formula  symmetry  system  experiment  method  remark  result
Ga2TeS  -  neutral S vacancy in a sheet, 32-atom cell  -  HSE06 hybrid DFT  -  theoretical widest gap near the Fermi level 1.220 eV; theoretical gap between filled and empty levels 1.220 eV
Cd<sub>3</sub>Hg<sub>2</sub>Se<sub>5</sub> (cadmium mercury selenide)  Cm, #8  neutral Se monovacancy (site 3 of 3), 30 atoms per supercell  -  SCAN0  -  theoretical widest gap near the Fermi level 2.135 eV; theoretical gap between filled and empty levels 2.135 eV
Ba2SiS4  P21/m  neutral S-on-Si antisite, 28-atom cell  -  HSE06 hybrid DFT  -  theoretical widest gap near the Fermi level 2.134 eV; theoretical gap between filled and empty levels 2.134 eV
chalcopyrite-type CuPN<sub>2</sub>  -  Rh substituting for P, 25% Rh-doped  -  DSH  doubtful  theoretical widest gap near the Fermi level 1.601 eV
copper(II) metasilicate  Pmma, #51  Mg substituting for Si, sublattice concentration 1/8  undoped CuSiO3 (dehydrated dioptase, R-3): band gap 3.52 eV (powder, 300 K, UV-VIS reflectance)  evGW@r2SCAN  not the ground state; doubtful  theoretical widest gap near the Fermi level 2.461 eV; theoretical gap between filled and empty levels 2.461 eV
Ca<sub>2</sub>SnSe<sub>4</sub> (calcium tin selenide)  Cmmm, #65  neutral Sn interstitial, 28 atoms per supercell  -  N12-SX  -  theoretical widest gap near the Fermi level 0.589 eV; theoretical gap between filled and empty levels 0.000 eV
B-ditantalum pentoxide  -  In substituting for Ta, sublattice concentration 1/8  undoped Ta2O5 (phase not stated): band gap 3.9 eV  HSE06 hybrid DFT  -  theoretical widest gap near the Fermi level 2.005 eV; theoretical gap between filled and empty levels 1.942 eV; net spin moment of the cell 2 μB; largest spin moment on one atom 0.814 μB
AgNCO  P2<sub>1</sub>/m, #11  -  -  RS-DDH  -  theoretical widest gap near the Fermi level 5.534 eV; theoretical gap between filled and empty levels 5.534 eV
SrCuBiSe3  P-1  neutral Xe interstitial, 36-atom cell  -  r2SCAN meta-GGA  -  theoretical widest gap near the Fermi level 0.829 eV; theoretical gap between filled and empty levels 0.829 eV
CdHg<sub>2</sub>S<sub>2</sub>Se  C2, #5  neutral Cd interstitial, 24 atoms per supercell  -  DD-r2SCANH  -  theoretical widest gap near the Fermi level 0.691 eV; theoretical gap between filled and empty levels 0.691 eV
1T-platinum disulphide  P-3m1, #164  -  band gap 0.95 eV (layer-type structure)  HSE06 hybrid DFT  -  theoretical widest gap near the Fermi level 1.210 eV; theoretical gap between filled and empty levels 1.210 eV
CuInGa4Se8  P-42m  -  -  HSE06 hybrid DFT  -  theoretical widest gap near the Fermi level 1.353 eV; theoretical gap between filled and empty levels 1.353 eV
ZrGeO4  I41/a  B substituting for Ge, 1 in 8  -  DFT (PBEsol)  -  theoretical widest gap near the Fermi level 3.517 eV; theoretical gap between filled and empty levels 0.000 eV
Al<sub>2</sub>B<sub>3</sub>N<sub>5</sub>  Imm2, #44  Ga substituting for B (site 2 of 2), 16.7% Ga-doped  -  HISS  -  theoretical widest gap near the Fermi level 5.129 eV; theoretical gap between filled and empty levels 5.129 eV
KSO<sub>4</sub>  P-1, #2  neutral O interstitial, 24 atoms per supercell  -  RS-DDH  -  theoretical widest gap near the Fermi level 8.897 eV; theoretical gap between filled and empty levels 8.897 eV
Rb<sub>3</sub>KS<sub>2</sub> (rubidium potassium sulfide)  P-4m2, #115  -  -  r2SCAN+D4  -  theoretical widest gap near the Fermi level 2.391 eV; theoretical gap between filled and empty levels 2.391 eV